{"compound": "SiPF₇", "space_group": "No. 31", "method": "r2SCAN+rVV10", "rigidity modulus [GPa]": 4, "Young's modulus of elasticity [GPa]": 10}
{"compound": "OsInGa2", "space_group": "P-421m", "system": "temperature: 300, bands: hse06, carriers: holes, doping: 19", "method": "AMSET without the carriers' screening of phonons (r2SCAN's bands fitted to HSE06's, with spin-orbit coupling)", "μp at room temperature from AMSET [cm2/V·s]": 89, "hole drift mobility along the second-best axis at room temperature from AMSET [cm2/V·s]": 69, "Fröhlich scattering fraction for holes in the impurity-free crystal at room temperature [%]": 99, "polar optical phonon scattering rate of holes in the pure crystal at room temperature [per ps]": 32.4, "AMSET-calculated mobility at room temperature for a hole concentration of 10¹⁹ cm⁻³ [cm2/V·s]": 70, "AMSET electrical conductivity at room temperature for a hole concentration of 10¹⁹ cm⁻³ [S/cm]": 112}
{"compound": "Pt₂ThSe₄", "space_group": "No. 88", "method": "r²SCAN", "rigidity modulus [GPa]": 19, "Young's modulus of elasticity [GPa]": 54}
{"compound": "Mg₃In₃As₃Se₂S", "space_group": "No. 25", "method": "HSE06", "calculated energy band gap [eV]": 1.19}
{"compound": "OsB2", "space_group": "Pnma", "method": "HSE06", "calculated energy band gap [eV]": 0.94, "observed": "OsB2 (orthorhombic, Pmmn): band gap = 0 eV (metallic, no gap)"}
{"compound": "SmTaO₄ (samarium orthotantalate)", "space_group": "No. 36", "method": "HSE06", "remark": "4f levels left out", "calculated Eg^dir [eV]": 5.29, "observed": "SmTaO4 (C2/c): optical gap = 3.68 eV (diffuse reflectance)"}
{"compound": "CsHgF4", "space_group": "C2/c", "method": "derived from displacements and Berry phases for the dielectric response (r2SCAN+rVV10)", "frequency of the softest polar mode [cm^-1]": 55}
{"compound": "Li2MgSnTe4", "space_group": "Pm", "method": "r2SCAN+rVV10", "crystal density [g cm⁻³]": 4.60, "cohesive energy (E_coh) [eV atom⁻¹]": 2.98, "density of states at the Fermi energy [per eV per atom]": 0.32}
{"compound": "PdSnSe", "space_group": "Pca21", "system": "(010) surface", "method": "r2SCAN+rVV10", "E_surf [J/m²]": 0.73}
{"compound": "NaGa₄Al₇O₁₆", "space_group": "No. 194", "method": "r²SCAN", "crystal density [g cm⁻³]": 4.21, "cohesive energy (E_coh) [eV atom⁻¹]": 5.79}
{"compound": "Ti2Mo2N3", "space_group": "I4/mmm", "system": "spin-orbit: if heavy", "method": "linear response in r2SCAN", "λ": 0.66}
{"compound": "Te₅S", "space_group": "No. 5", "system": "temperature: 300, bands: hse06, carriers: holes, doping: 19", "method": "strained cells' stresses (r2SCAN+rVV10)", "AMSET input longitudinal modulus [GPa]": 40}
{"compound": "CaWO₄ (calcium tungsten oxide)", "space_group": "No. 12", "system": "(110) face", "method": "r²SCAN", "ionization potential [eV]": 6.89}
{"compound": "ScNbO₄ (scandium orthoniobate)", "space_group": "No. 4", "system": "(010) face", "method": "r²SCAN", "E_surf [J/m²]": 1.15}
{"compound": "VB₃", "space_group": "No. 12", "method": "r²SCAN", "magnetization M [μB/atom]": 0.00}
{"compound": "CdSn₂I₆", "space_group": "No. 12", "method": "r2SCAN+rVV10", "atomic volume [Å³/atom]": 39.1}
{"compound": "Na₂MgMnF₆", "space_group": "No. 33", "method": "r2SCAN+U, with HSE06's ε∞", "static εr": 9.6}
{"compound": "Mn₅Fe₃Si₁₆", "space_group": "No. 8", "method": "r2SCAN+DMFT at 600 K with a fixed double counting, paramagnetic, from the conductivity under 0.5 eV", "plasma energy ħω_p from σ1(ω) below 0.5 eV in dynamical mean-field theory [eV]": 2.13}
{"compound": "rhombohedral BFO", "method": "r2SCAN+U", "crystal density [g cm⁻³]": 8.29, "decomposition energy ΔEd (compound minus competing phases) [meV atom⁻¹]": 4, "observed": "density = 8.31 g/cm³ (polycrystal, pycnometer)"}
{"compound": "Li₂PdH₄", "space_group": "No. 139", "method": "r²SCAN", "crystal density [g cm⁻³]": 3.14, "decomposition energy ΔEd (compound minus competing phases) [meV atom⁻¹]": 13, "cohesive energy (E_coh) [eV atom⁻¹]": 2.71}
{"compound": "Ir4Sb9As3", "space_group": "R3", "system": "(11-20) surface", "method": "r²SCAN", "E_surf [J/m²]": 1.11}
{"compound": "SiB₄As₃", "space_group": "No. 215", "method": "r²SCAN", "rigidity modulus [GPa]": 102, "Young's modulus of elasticity [GPa]": 245}
{"compound": "Pt₆AsTe₃", "space_group": "No. 160", "method": "r²SCAN", "rigidity modulus [GPa]": 27, "Young's modulus of elasticity [GPa]": 71}
{"compound": "cadmium germanium diphosphide chalcopyrite", "method": "r²SCAN", "crystal density [g cm⁻³]": 4.57, "decomposition energy ΔEd (compound minus competing phases) [meV atom⁻¹]": -18, "cohesive energy (E_coh) [eV atom⁻¹]": 3.10, "observed": "density = 4.66 g/cm³ (298 K, X-ray)"}
{"compound": "BeAl2HfN4", "space_group": "Pc", "method": "r²SCAN", "E_form [eV atom⁻¹]": -1.50}
{"compound": "CuZn₄O₅", "space_group": "No. 82", "system": "temperature: 300", "method": "HSE06", "relative contribution of four-phonon processes to the scattering of heat-carrying modes at room temperature, from the Boltzmann transport equation with HSE06 [%]": 14.0, "Λ at κ_cum/κL = 0.5 (HSE06 phonon BTE, 300 K) [nm]": 21.7, "κL enhancement of the isotopically pure crystal over natural abundance at room temperature in HSE06 [%]": 1.5}
{"compound": "Sr5Ca4MgTe10", "space_group": "P-1", "method": "r²SCAN", "crystal density [g cm⁻³]": 4.59, "decomposition energy ΔEd (compound minus competing phases) [meV atom⁻¹]": 27, "cohesive energy (E_coh) [eV atom⁻¹]": 3.96}
{"compound": "MgMo₂S₄", "space_group": "No. 2", "system": "wavelength: 193", "method": "HSE06", "n(193 nm, HSE06)": 2.59, "HSE06 birefringence at 193 nm": 1.133}
{"compound": "Ba₂Zn₂TiN₄", "space_group": "No. 132", "method": "r2SCAN+rVV10", "crystal density [g cm⁻³]": 5.97, "decomposition energy ΔEd (compound minus competing phases) [meV atom⁻¹]": 145, "cohesive energy (E_coh) [eV atom⁻¹]": 4.38}
{"compound": "NiAs-type PtSb", "space_group": "P63/mmc", "method": "r²SCAN", "magnetization M [μB/atom]": 0.00}
{"compound": "pyrite-type lead(IV) oxide", "space_group": "No. 205", "method": "r²SCAN", "crystal density [g cm⁻³]": 10.24, "decomposition energy ΔEd (compound minus competing phases) [meV atom⁻¹]": 34, "cohesive energy (E_coh) [eV atom⁻¹]": 3.72, "density of states at the Fermi energy [per eV per atom]": 0.05, "observed": "PbO2 (P42/mnm): cohesive energy = 970.7 kJ/mol, or 3.354 eV per atom (298.15 K, atomisation enthalpy at 298 K); PbO2 (plattnerite, P42/mnm): density = 9.375 g/cm³ (given as specific gravity)"}
{"compound": "Bi₂Te₃ (bismuth(III) telluride)", "space_group": "No. 70", "system": "temperature: 600, bands: hse06, doping: 19", "method": "Boltzmann transport at a constant relaxation time (r2SCAN's bands fitted to HSE06's, without spin-orbit coupling)", "n-type Seebeck coefficient S (10¹⁹ cm⁻³, 600 K, CRTA) [μV K⁻¹]": -298, "conductivity mass of electrons (n = 10¹⁹ cm⁻³, T = 600 K) [m₀]": 0.10, "n-type complexity factor Nv*K* at 600 K and n = 10¹⁹ cm⁻³": 10.5, "power factor S²σ at optimal electron doping at 600 K for a relaxation time of 10 fs [μW/(cm K²)]": 34.7, "best-axis power factor S²σ at optimal electron doping at 600 K for a relaxation time of 10 fs [μW/(cm K²)]": 99.2, "ratio of the maximum n-type power factor along the best axis to the worst-axis power factor at the same carrier concentration and 600 K": 1000}